| Crystal | Space group | System | Functional | Result | experiment |
|---|---|---|---|---|---|
| Pb3Ce4Zr3O20 | Pmm2 | - | HSE06 | calculated electronic band gap 2.42 eV | - |
| La2(SeO3)3 (lanthanum(III) selenite) | Pnma | - | r²SCAN | incompressibility 62 GPa | - |
| YbCuO2 | R-3m | - | r²SCAN+U | calculated electronic band gap 0.30 eV | - |
| CuNOF4 | I4cm | - | r²SCAN+U+rVV10 | V/N 12.9 Å3/atom | - |
| La4Ni5Cu2 | P2/m | - | r²SCAN | ρel-ph (T = 300 K, lowest-resistivity direction) 40.10 micro-ohm cm | - |
| MgZnO2 | P3m1 | temperature: 300, grain: 20 | Boltzmann equation in PET-MAD, on a structure that the potential relaxed and DFT didn't | κl,avg (grain size 20 nm, 300 K, MLIP-BTE) 12.51 W m-1 K-1 | - |
| LuZrCo4 | F-43m | (211) surface, no spin | PBEsol | E_surf 2.51 J/m² | - |
| AtI (astatine monoiodide) | Cmc2_1 | - | HSE06 | calculated electronic band gap 1.16 eV | - |
| GaAsS3 | Cmc2_1 | - | HSE06 | calculated min. direct gap 2.40 eV | - |
| Mg3VO4 | Cmmm | - | r²SCAN+U | formation energy -2.81 eV per atom | - |
| tetragonal germanium oxide | - | - | B3LYP | ε_inf 3.94; lowest zone-center optical phonon frequency 177 cm⁻¹; wavenumber of the highest vibrational mode at the Brillouin zone center with TO–LO splitting 835 cm⁻¹ | electronic permittivity 4.4 (along c) |
| AuSb4Te7 | P-3m1 | - | r²SCAN+D4 | mass per unit volume 6.99 g/cm3; ΔE vs. competing phases 24 meV per atom; total DOS at the Fermi energy 0.28 per eV per atom | - |
| Li2Ge2(AsO6)(AsO4) | R3 | - | r²SCAN | incompressibility 87 GPa | - |
| rutile-type rhodium(IV) oxide | - | - | r²SCAN | spectral bandwidth of optical hyperbolicity 0.00 eV; chroma 14; CIE 1976 lightness (L*) 58; CIE a* 0.00; CIE 1976 colour parameter b* -14; plasma energy (minimum over polarisation directions) 2.93 eV | - |
| GeSi2 | R-3m | - | r²SCAN | calculated electronic band gap 0.73 eV | - |
| CaV2O6 (calcium metavanadate) | P-3 | (11-21) facet | r²SCAN | E_surf 0.43 J/m² | - |